First-principles data

| compound | symmetry | case | method | remark | result | lab value |
|---|---|---|---|---|---|---|
| ZrTiSn₂Se₂ | P4mm | at 2 GPa | r2SCAN | - | density of states within about 0.2 eV of the Fermi level 0.364 states/eV per atom | - |
| V₂Mn₃Al | P4/mmm | - | r2SCAN-L | doubtful | net moment 0.57 μB per atom | - |
| Ca₄Mg₄Si₃Ge | I4mm | - | HSE06 | - | lattice constant a 6.203 Å; lattice constant c 14.63 Å; density 2.446 g/cm³; mean distance to the nearest neighbour 2.876 Å; shortest distance from Mg to its first shell of neighbours 2.761 Å; longest distance from Mg to its first shell of neighbours 3.350 Å | - |
| Li₂CdGeS₃Te | Cm | - | HSE06 | - | theoretical band gap 2.37 eV | - |
| BaZr4O9 | Pmmn | on the lattice of BaTi4O9 | GW (G₀W₀@PBE) | - | theoretical band gap 4.35 eV | - |
| Ba₃ZnTaNbO₉ | P3m1 | - | HSE06 | - | theoretical smallest direct gap 4.897 eV | - |
| Li₂CdGeSe₃Te | Cm | - | GW (G₀W₀@r2SCAN) | - | theoretical smallest direct gap 2.411 eV | - |
| titanium monosulfide | P6̄m2 | +2.4% biaxial strain in the (11-20) plane | HSE12 | - | theoretical band gap 0.00 eV | - |
| Cu₂AlGaSe₄ | I4̄ | - | rSCAN | - | mean electron mass 0.12 electron masses | - |
| Sc2Ni4SiGeC2 | Amm2 | - | LDA | - | theoretical band gap 0.00 eV | - |
| Na₂AlNiO₄ | P2/m | at 2 GPa | PBEsol | not the ground state | net moment 0.00 μB per atom | - |
| plutonium | P6₃/m | - | LDA | doubtful | volume 18.2 Å³ per atom | Pu (P21/m): volume = 20.03 Å³/atom (diffraction) |
| GaAl4N5 | I-4 | - | PBEsol | - | lattice constant a 6.958 Å; lattice constant c 4.402 Å; density 3.861 g/cm³; mean distance to the nearest neighbour 1.899 Å; shortest distance from Ga to its first shell of neighbours 1.953 Å; longest distance from Ga to its first shell of neighbours 1.953 Å | - |
| MgCd₂Zn₃S₆ | P3m1 | - | TM | - | theoretical band gap 1.59 eV | - |
| MgLaNi₂Sn₂ | P3̄m1 | - | LDA | - | density of states within about 0.2 eV of the Fermi level 0.635 states/eV per atom | - |
| Hf₃Ta₅N₈ | Amm2 | - | LDA | - | density of states within about 0.4 eV of the Fermi level 0.330 states/eV per atom | - |